KN3 in R-3m
functional: PET-OMat-S (machine-learned potential)
V/N: 21.3 Å3/atom
experimental value: KN3 (I4/mcm): volume 16.62 Å³/atom (diffraction)

AgCu4Sr in F-43m
functional: DFT (PBEsol)
V/N: 15.5 Å3/atom

AlIn3GeO8 in Cm
functional: MACE-MPA-0+D3(BJ) (machine-learned potential)
V/N: 12.4 Å3/atom

Cu3Au-type Pt3Ti
functional: EAM (force field)
V/N: 15.5 Å3/atom
experimental value: volume 14.80 Å³/atom (diffraction)

tetragonal WO3 in P4/ncc, +1% biaxial strain in the (001) plane
functional: r2SCAN meta-GGA
V/N: 13.8 Å3/atom
experimental value: unstrained WO3 (P4/ncc): volume 13.74 Å³/atom (diffraction)

Cu4LaRh2 in I4/mmm
functional: MACE-MPA-0 (machine-learned potential)
V/N: 15.7 Å3/atom

Y3LuO6 in P3m1
functional: HSE06 hybrid DFT
V/N: 13.3 Å3/atom

L12 CrPd3
functional: SevenNet-l3i5 (machine-learned potential)
remark: not the ground state
V/N: 15.0 Å3/atom

BeMg3S4 in P-43m
functional: r2SCAN+D4
V/N: 20.2 Å3/atom

Ca2Pd3Cu in R-3m
functional: DFT-LDA
V/N: 17.2 Å3/atom

Sc6As3TeSe2 in C2/m
functional: SevenNet-0 (machine-learned potential)
V/N: 21.5 Å3/atom

WOCl4 (tungsten tetrachloride oxide) in P-1
functional: r2SCAN+D3(BJ)
V/N: 24.1 Å3/atom
experimental value: WOCl4 (I4): volume 23.94 Å³/atom (diffraction)